Formula & Space group & System & Method & Remark & Result & measured \\
\hline
Na$_2$MnBr$_2$Cl$_2$ & Pmm2, orthorhombic & - & HLE16 & - & largest on-site spin moment 4.662 μ_B & - \\
thallium manganese aluminum fluoride TlMnAlF$_6$ & P312, trigonal & - & PBEsol+U & - & largest on-site spin moment 4.692 μ_B & - \\
FePd$_2$Cu intermetallic & P4/mmm, tetragonal & (110) slab, 3.8 Å thick film & HSE06 & - & largest on-site spin moment 3.539 μ_B & - \\
calcium nickel oxide CaNi$_2$O$_5$ & Pmmn, orthorhombic & (100) slab, 5.4 Å thick film & r2SCAN & - & largest on-site spin moment 0.734 μ_B & - \\
rhombohedral holmium oxyfluoride(0001) surface & - & 18.8 Å thick film & PBEsol & - & largest on-site spin moment 3.865 μ_B & - \\
barium yttrium osmium oxide Ba$_2$YOsO$_6$ & Fm-3m, cubic & - & HSE06 & not the ground state & largest on-site spin moment 1.687 μ_B & ordered moment = 1.65 μB (for Os, at 3.5 K, by neutron diffraction, on a powder) \\
behoite (BeH$_2$O$_2$) & - & As dopant on an O site (site 2 of 2), substitution level 1/16 & PBEsol+D3(BJ) & doubtful: the result may have an error that comes from the set-up or the analysis & largest on-site spin moment 0.307 μ_B & - \\
rhombohedral BaTiO3 & R3m & Na substituting for Ba, 1 in 9 & PBEsol & - & largest on-site spin moment 0.041 μ_B & - \\
ferrous pyrophosphate(010) surface & C2/m, monoclinic & 8.0 Å thick film & HLE16 & - & largest on-site spin moment 3.658 μ_B & - \\
LaNiO$_6$I & P312, trigonal & - & r2SCAN+rVV10 & - & largest on-site spin moment 1.678 μ_B & - \\
rubidium sodium nickel oxide RbNa$_2$NiO$_2$ & I4/mmm, tetragonal & (100) slab, 9.3 Å thick film & HISS & - & largest on-site spin moment 0.947 μ_B & - \\
CrSeBr & P3m1 & sheet, 1 layer & rVV10 & - & largest on-site spin moment 3.015 μ_B; magnetocrystalline anisotropy K per atom (K > 0 for an easy axis) -0.017 meV/atom; magnetocrystalline anisotropy energy per unit film area (positive for an easy axis) -0.071 mJ/m²; M$_{orb}$ for the most magnetic atomic species 0.003 μ_B & - \\